Computed values

| Compound | Symmetry | System | Method | Remark | Theoretical minimum direct band gap [eV] | measured |
|---|---|---|---|---|---|---|
| orthorhombic Sr2SnSe5 | #18 | - | AM05 | - | 1.02 | - |
| tetragonal scheelite BVO | - | geometry optimized with r2SCAN | mBJ | - | 2.68 | - |
| monoclinic Na2CdSnS4 | #5 | - | revPBE+D3 | it relaxed far from the starting structure | 1.70 | - |
| cubic Cs2SnI6 (cesium hexaiodostannate) | #225 | geometry: r2SCAN-rVV10 | DD-r2SCANH | - | 1.39 | - |
| orthorhombic Ba2BiFeS5 | #62 | - | r²SCAN | - | 1.39 | band gap 1.28 eV (orthorhombic Pnma, powder, UV-vis-NIR absorption) |
| monoclinic KAsSe2 | #9 | geometry: r2SCAN-rVV10 | G0W0 from r2SCAN | - | 2.93 | - |
| spinel zinc gallate | #227 | geometry optimized with r2SCAN | DD-RSH-CAM with spin-orbit coupling | - | 6.02 | - |
| La2Ti2O7 | P21 | on the r2SCAN structure | DD-r2SCANH with spin-orbit coupling | - | 5.04 | optical gap 4.0 eV |
| monoclinic In6S7 (hexaindium heptasulfide) | #11 | geometry optimized with r2SCAN | DD-RSH-CAM with spin-orbit coupling | - | 0.93 | band gap 0.64 eV (single crystal, electrical conductivity and Hall coefficient against temperature) |
| rhombohedral RbTi2(PO4)3 | #167 | - | PBE | - | 2.71 | - |
| trigonal Cs3Bi2I6Cl3 | #164 | geometry: r2SCAN-rVV10 | GLLB-SC | - | 3.39 | band gap 2.07 eV |
| orthorhombic BaLa2In2S7 | #55 | geometry optimized with r2SCAN | r2SCAN0 | - | 3.17 | - |
| cubic BaZrO3 | Pm-3m | - | r2SCANh | - | 4.82 | smallest direct gap 4.89 eV (cubic perovskite, UV-visible transmittance) |
| triclinic AgPd(IO3)3 | #2 | - | BEEF-vdW | - | 1.54 | - |
| paratellurite (tellurium dioxide) | - | geometry optimized with r2SCAN | PBEsol-1/2 | - | 4.24 | smallest direct gap 3.79 eV (alpha-TeO2 (paratellurite), powder, diffuse reflectance spectroscopy) |
| alpha-strontium metasilicate | #15 | - | HSEsol | - | 6.48 | - |
| rhombohedral SbI3 | R-3 | on the r2SCAN+rVV10 structure | evGW0 | - | 3.12 | band gap 2.3 eV |
| rhombohedral CsIO3 (cesium iodate) | #160 | geometry optimized with r2SCAN | r2SCAN0 | - | 5.26 | band gap 4.2 eV (powder) |
| cotunnite-type PbBr2 | Pnma | on the r2SCAN+rVV10 structure | HSE06 with spin-orbit coupling | - | 3.52 | band gap 4.23 eV (from exciton spectrum) |
| orthorhombic ZnSiN2 | Pna21 | on the r2SCAN structure | HSE06 | - | 5.17 | - |
| half-Heusler HoNiSb | - | - | r2SCANh | 4f levels left out | 1.67 | - |
| orthorhombic Ba2YInTe5 | #36 | geometry: r2SCAN-rVV10 | G0W0 from HSE06 | - | 1.90 | band gap 1.36 eV (powder, diffuse reflectance) |
| perite (PbBiO2Cl) | - | - | r2SCANh | - | 3.21 | optical gap 2.45 eV (at an unstated temperature, by diffuse reflectance, on a powder) |
| thio-LISICON Li4GeS4 | - | geometry optimized with r2SCAN | G0W0 from r2SCAN, plus r2SCAN's shift by spin-orbit coupling | - | 4.62 | band gap 4.13 eV (orthorhombic) |
| monoclinic CsBi4Te6 (cesium bismuth telluride) | #12 | - | PBE | - | 0.44 | band gap 0.1 eV (approximate value) |
| orthorhombic Dy4GaSbS9 | #41 | geometry optimized with r2SCAN | DD-RSH-CAM | 4f levels left out | 3.41 | band gap 2.58 eV (orthorhombic) |
| calcite-type GaBO3 | R-3c | on the r2SCAN structure | QSGW with the vertex | - | 8.09 | - |
| monoclinic BaTe4O9 | #15 | - | HSEsol | - | 4.41 | - |
| monoclinic Ga4SnSe7 | #7 | geometry: r2SCAN-rVV10 | mTASK | - | 3.03 | band gap 2.55 eV (monoclinic, single crystal) |
| tetragonal TbPO4 (terbium phosphate) | #141 | - | r2SCAN0 | 4f levels left out | 9.28 | - |
| monoclinic lithium zirconate | #15 | - | revPBE+D3 | - | 3.95 | smallest direct gap 5.5 eV (powder, UV-vis diffuse reflectance) |
| dioptase (CuSiO3·H2O) | - | - | r2SCAN0 | - | 6.27 | band gap 3.8 eV (rhombohedral dioptase, hexahydrate, powder, 300 K, UV-VIS reflectance) |